First-principles data

Q: What does r2SCAN meta-GGA give for Sc2Ta2N (space group #129)?
A: The V/N is 17 Å^3/atom.

Q: What does r2SCAN+rVV10 give for B6As (space group Cmcm)?
A: The incompressibility is 193 GPa.
Experimentally, B6As (R-3m) has a bulk modulus of 150 GPa (powder, 300 K, synchrotron X-ray diffraction in a diamond anvil cell).